DFT results

tetragonal Mg2Zn3S4Se (I-4m2) | PET-MAD-S 1.6 (machine-learned potential) | average volume per atom: 21.4 Å³/atom
Ag2ZnSnS4 (I-42m), -0.5% biaxial strain in the (110) plane | LDA | average volume per atom: 21.4 Å³/atom
tetragonal Si2CGe (P-4m2), at 5 GPa | PBEsol | average volume per atom: 14.3 Å³/atom
orthorhombic CuCrO2 (copper(I) chromite) (Cmcm), -3% uniaxial strain along [100] | PBEsol | average volume per atom: 10.3 Å³/atom; vs expt.: unstrained CuCrO2 (R-3m): volume 10.91 Å³/atom (diffraction)
tetragonal W2Ti2CuAl3 (P4mm) | rMS-RPBEl | average volume per atom: 15.2 Å³/atom
rhombohedral HfTiOS (R3m) | LDA | average volume per atom: 12.6 Å³/atom
rhombohedral In4NP2As (R3m), at 4 GPa | HSE06 | average volume per atom: 22.5 Å³/atom
orthorhombic Cd3STe2 (Imm2), -1% biaxial strain in the (001) plane | PBEsol | average volume per atom: 30.6 Å³/atom
cubic Pt7Ni (Fm-3m) | MACE-MPA-0 (machine-learned potential) | average volume per atom: 15.2 Å³/atom
tetragonal Rb2AsF5 (I4mm) | r2SCAN | average volume per atom: 19.2 Å³/atom
tetragonal MgGa2Ge (P4/mmm) | OFR2 (remark: doubtful: it relaxed to a cell whose proportions differ from the given one's by over 8%) | average volume per atom: 17.8 Å³/atom
monoclinic Ca4Cu3AuGa2 (Cm), +1% biaxial strain in the (001) plane | r²SCAN+SOC | average volume per atom: 21.4 Å³/atom
VRuCo2 (P4/mmm) | LDA | average volume per atom: 11.1 Å³/atom
Cu2O3 (Fdd2) | PET-OMAD-S (machine-learned potential) | average volume per atom: 9.7 Å³/atom
monoclinic Ag2In2Se3S (Pm) | PBEsol | average volume per atom: 26.6 Å³/atom
orthorhombic Pb4Se3Te (Pmmm) | r2SCAN | average volume per atom: 30.9 Å³/atom
orthorhombic RuNO2F6 (Cmmm), at 6 GPa | rVV10 | average volume per atom: 11.2 Å³/atom
tetragonal Ir3Ga (I4/mcm) | PET-OMAD-S (machine-learned potential) | average volume per atom: 14.0 Å³/atom
tetragonal BaIrRhC2 (I-4m2) | PET-OMat-S (machine-learned potential) | average volume per atom: 16.6 Å³/atom
monoclinic WNb2C3 (Cm) | HSE12 | average volume per atom: 11.0 Å³/atom
orthorhombic Rb3TaS2Se2 (Fmm2) | PBEsol | average volume per atom: 33.5 Å³/atom
orthorhombic SnCd2Te3 (Ama2) | HISS+SOC | average volume per atom: 28.9 Å³/atom
GdScO3 (Pnma), -3% uniaxial strain along [001] | HSE06 | average volume per atom: 12.4 Å³/atom; vs expt.: unstrained GdScO3 (Pnma): volume 12.47 Å³/atom (diffraction)
orthorhombic Nb3C (Immm) | PBEsol | average volume per atom: 15.1 Å³/atom
tetragonal Cd2SnPbAs4 (I-42m) | HISS | average volume per atom: 28.5 Å³/atom
monoclinic Ag4Cd2Si2Se7S (Pm) | PBEsol | average volume per atom: 24.4 Å³/atom
monoclinic In4BAs2PSb2 (Cm) | r2SCAN | average volume per atom: 26.8 Å³/atom
Rb2AuBr (P4/mmm) | PET-OMat-S (machine-learned potential) | average volume per atom: 37.2 Å³/atom
D019 titanium trialuminide | HSE06 | average volume per atom: 15.7 Å³/atom
trigonal SbSI (antimony sulfide iodide) (P3m1) | PET-OMat-S+D3(BJ) (machine-learned potential) | average volume per atom: 30.0 Å³/atom; vs expt.: SbSI (Pnma): volume 29.73 Å³/atom (diffraction)
tetragonal AgAlCl4 (silver tetrachloroaluminate) (I-4) | r2SCAN | average volume per atom: 28.2 Å³/atom
SrPdF6 (Fm-3m), +1% biaxial strain in the (001) plane | PBEsol | average volume per atom: 20.0 Å³/atom